We ran DFT (PBE) on MgZnSe₂ (space group R3m) and found that its effective mass of electrons is 0.13 m₀.
When LiFeC₂O₆ (space group R32) is calculated with SCAN (remark: doubtful: it includes the strain energy of another functional's geometry), the E_form is -1.6 eV/atom.
We ran EAM (force field) on NiCu₂Al (space group F4̄3m) (under an applied pressure of 6 GPa) and found that its lowest optical-branch frequency at the BZ center (negative for an imaginary mode) is 187.7 cm-1.
When LaAu (space group Cmcm) (under an applied pressure of 0.5 GPa) is calculated with WC, the lowest optical-branch frequency at the BZ center (negative for an imaginary mode) is 63.14 cm-1.
When Na (space group Im3̄m) is calculated with rVV10, the cell volume per atom is 35 A^3/atom. In the lab, it shows a volume of 37.98 Å³/atom (78 K, diffraction).
When InYAl2N4 (space group P-42m) is calculated with HSE06@PBE, the calculated E_gap is 2.4 eV.
We ran BLYP on ZrSiC₂ (space group R3m) and found that its effective mass of electrons is 0.51 m₀.
When Sr₂HgGa₂O₆ (space group R3̄m) is calculated with DFT (PBEsol), the calculated lowest direct bandgap is 0.596 eV.
When WN (space group P6₃/mmc) (ε_biax = +3% in the (0001) plane) is calculated with PET-OMat-S (machine-learned potential), the cell volume per atom is 11 A^3/atom. Experimentally, unstrained WN (P-6m2) has a volume of 10.23 Å³/atom (diffraction).
We ran DFT (r2SCAN) on Pb₃HfZr₂O₉ (space group Cmmm) (remark: doubtful) and found that its effective mass of electrons is 0.29 m₀.
When gamma-AgI (input structure in space group I4̄m2) is calculated with PBE+SOC, the calculated lowest direct bandgap is 1.334 eV. Experiment gives it a band gap of 2.8 eV (zincblende).
We ran DFT (PBE) on HfC (space group P6₃mc) and found that its cell volume per atom is 15 A^3/atom.
When W₃MoTe₈ (space group Pm) (uniaxial strain ∥ [001]: +2.25%) is calculated with DFT (r2SCAN), the N(E) within ~0.4 eV of EF is 0.253 states/eV per atom.
When ZnPb₂SnO₅ (space group P3m1) (ε_biax = -0.8% in the (0001) plane) is calculated with rev-vdW-DF2, the strain energy per atom is 1.550 meV per atom and the average in-plane stress (tensile positive) is -1.830 GPa.
When Mg2SnSiO6 (space group R3) (+3.6% uniaxial strain along [0001]) is calculated with HSEsol, the calculated lowest direct bandgap is 4.990 eV.
When Ge₂Si₃C₃Sn₂ (space group P3m1) ((0001) biaxial strain, ε∥ = +1.5%, ε⊥ = 0) is calculated with rev-vdW-DF2, the N(E) within ~0.2 eV of EF is 0.165 states/eV per atom, the strain energy per atom is 5.050 meV per atom and the average in-plane stress (tensile positive) is 3.319 GPa.
When Sb₂Te₃ (space group R3̄m) (ε_biax = -1.5% in the (0001) plane) is calculated with LDA (VWN), the calculated E_gap is 0.0 eV. When unstrained Sb2Te3 (R-3m) is measured, the band gap is 0.3 eV (300 K).
We ran DFT (PBE) on Cs₂TeCl₃Br₃ (space group R3m) and found that its E_form is -1.4 eV/atom.
When Pb₂HfSnO₆ (space group Fm3̄m) is calculated with DFT (r2SCAN), the mass per unit volume is 9.741 g cm⁻³, the mean nearest-neighbour (NN) spacing is 2.216 Å, the lattice constant a is 8.196 Å and the avg. NN distance at the Sn site (6 neighbors) is 2.045 Å.
When Ta3VO10 (space group Pm) (at 5 GPa) is calculated with DFT (r2SCAN), the calculated lowest direct bandgap is 1.935 eV.
When Al (under an applied pressure of 8 GPa) is calculated with DFT (PBEsol), the N(E) within ~0.2 eV of EF is 0.365 states/eV per atom, the mean Fermi velocity ⟨vF⟩ is 14.71 10⁵ m/s, the direction-averaged Drude plasma frequency is 12.41 eV and the bulk resistivity × MFP, directional mean is 5.038 10⁻¹⁶ Ω m². When Al (Fm-3m) at ambient pressure is measured, the plasma energy is 12.5 eV (by fitting optical data) and the product of resistivity and mean free path is 7.6 10⁻¹⁶ Ω m² (single crystal, by Fuchs' model, residual resistivity against thickness).
When InGaSe₂ (space group R3m) (under uniaxial strain of +4.5% in the [11̄00] direction, other dimensions fixed) is calculated with r2SCAN+D3(BJ), the mean nearest-neighbour (NN) spacing is 2.569 Å, the minimum first-shell distance around In is 2.622 Å and the distance from indium to the furthest atom in its first coordination sphere is 2.641 Å.
When Pd₂GeSi (space group P2₁/m) is calculated with DFT-LDA, the N(E) within ~0.2 eV of EF is 0.285 states/eV per atom.
We ran PBE+U on ScMnAl2O6 (space group Pc) and found that its largest local magnetic moment (spin contribution) is 3.890 μB.